1. Cd₂SSe in Cm, No. 8: PET-OMAD-S (machine-learned potential) cell volume per atom 26.4 A^3/atom
2. WMoO6 in Cmm2, +1.5% uniaxial strain along [001]: DFT (r2SCAN) cell volume per atom 14.2 A^3/atom
3. Ta2CrN3 in P-6m2, at 4 GPa: CHGNet 0.3.0 (machine-learned potential) cell volume per atom 9.9 A^3/atom
4. anti-NiAs-type NbN, -0.8% uniaxial deformation along [1-100]: DFT-PBEsol cell volume per atom 10.6 A^3/atom [observed: unstrained NbN (P63/mmc): volume 10.55 Å³/atom (diffraction)]
5. Li2CdSiS4 in I-4, -1% uniaxial strain along [001]: PET-OMat-S (machine-learned potential) cell volume per atom 21.2 A^3/atom
6. InGa₂As₂Sb in P3m1, No. 156, +1.5% biaxial strain parallel to (0001): MACE-MPA-0 (machine-learned potential) cell volume per atom 28.5 A^3/atom
7. Ta₅MoN₆ in P-6m2, No. 187, -1.2% biaxial strain parallel to (0001): PET-MAD-S 1.6 (machine-learned potential) cell volume per atom 10.4 A^3/atom
8. ZrCoH₃ in Cmcm, No. 63: MACE-MPA-0 (machine-learned potential) cell volume per atom 7.8 A^3/atom
9. PbSe in Cmcm, No. 63, -1.2% uniaxial deformation along [100]: DFT (LDA) cell volume per atom 27.2 A^3/atom [observed: unstrained PbSe (Fm-3m): volume 28.45 Å³/atom (120 K, diffraction)]
10. 33R-SiC, -1% uniaxial deformation along [1-100]: PET-OMat-S (machine-learned potential) cell volume per atom 10.4 A^3/atom [observed: unstrained SiC (P3m1): volume 10.34 Å³/atom (diffraction)]
11. AlBAs₂ in I2₁2₁2₁, No. 24, -1% uniaxial deformation along [001]: DFT (r2SCAN) cell volume per atom 17.9 A^3/atom
12. SnZrO₃ in P4mm, No. 99: MACE-MPA-0 (machine-learned potential) cell volume per atom 15.2 A^3/atom
13. Ge2N2O in Imm2, +3% uniaxial strain along [010]: DFT-PBE cell volume per atom 14.5 A^3/atom [observed: unstrained Ge2N2O (Cmc21): volume 13.68 Å³/atom (diffraction)]
14. Al₅InSb₆ in P31m, No. 157, +2% biaxial strain parallel to (0001): PET-OMat-S (machine-learned potential) cell volume per atom 32.2 A^3/atom
15. TaSiCSn in P3m1, at 10 GPa: CHGNet 0.3.0 (machine-learned potential) cell volume per atom 16.0 A^3/atom
16. Na₂Mg₂CS in Pmm2, No. 25: PET-OMAD-S (machine-learned potential) cell volume per atom 20.5 A^3/atom
17. In₃AlO₆ in R3, No. 146: MACE-MPA-0 (machine-learned potential) cell volume per atom 11.9 A^3/atom
18. ZrVW in Imma: rev-vdW-DF2 cell volume per atom 17.3 A^3/atom
19. rock salt YSe in Fm-3m, No. 225, +2.4% biaxial strain parallel to (001): r²SCAN+SOC cell volume per atom 24.9 A^3/atom [observed: unstrained YSe (Fm-3m): volume 23.76 Å³/atom (diffraction)]
20. SrTi₃O₆ in P4/mmm, No. 123: MACE-MPA-0 (machine-learned potential) cell volume per atom 11.9 A^3/atom
21. HfTiCl₆ in P312, No. 149, under 3 GPa: PBE+D3(BJ) cell volume per atom 21.3 A^3/atom
22. hexagonal NiSe in P63/mmc, -1% biaxial strain in the (11-20) plane: vdW-DF-cx cell volume per atom 15.3 A^3/atom [observed: unstrained NiSe (P63/mmc): volume 15.51 Å³/atom (diffraction)]
23. α-NaAlO₂, +1% uniaxial deformation along [1-100]: PBE+D3 cell volume per atom 9.5 A^3/atom
24. Hf3VS8 in P2/m, +1% uniaxial strain along [010]: PBE+D3(BJ) cell volume per atom 20.5 A^3/atom